DFT results

rVV10 run on 2H-WS2 (P63/mmc), -0.75% uniaxial strain along [11-20] finished: computed smallest direct gap = 1.730 eV [expt.: WS2 (P63/mmc): smallest direct gap 1.97 eV (roughly, as the A exciton's energy, at an unstated temperature, by spectroscopic ellipsometry, on exfoliated multilayer flakes)]
PBEsol run on Ba2LaNbO6 (C2/m) finished: computed smallest direct gap = 3.251 eV
PBE0+D3(BJ)-ATM run on Mg2CdZn2Te5 (Imm2), +1.5% biaxial strain in the (010) plane, other dimensions held finished: computed smallest direct gap = 2.770 eV
WC run on Cd2MgF6 (P-3m1) finished: computed smallest direct gap = 3.828 eV
PBE run on ScGa3O6 (P-3m1) finished: computed smallest direct gap = 2.151 eV
HSE06@PBE run on H2TeO4 (P212121) finished: computed smallest direct gap = 3.542 eV
PBE+D3(BJ) run on GeScSbSe4 (R3m) (remark: doubtful: the gap is so narrow that the bands may be crossed or inverted) finished: computed smallest direct gap = 0.209 eV
PBE0 run on AgBiO2 (R-3m) finished: computed smallest direct gap = 3.814 eV
HSE06 run on rutile TiO2 (P42/mnm), -2% uniaxial strain along [001] finished: computed smallest direct gap = 3.365 eV [expt.: unstrained TiO2 (rutile, P42/mnm): smallest direct gap 3.2 eV]
PBE0@PBE run on HfZrO4 (P-4m2), -0.8% biaxial strain in the (110) plane finished: computed smallest direct gap = 7.065 eV
r2SCAN+D4 run on SrBiO2I (Cmcm) finished: computed smallest direct gap = 3.775 eV
LDA run on zinc-blende GaP finished: computed smallest direct gap = 1.365 eV [expt.: smallest direct gap 2.78 eV (298 K, at zone centre)]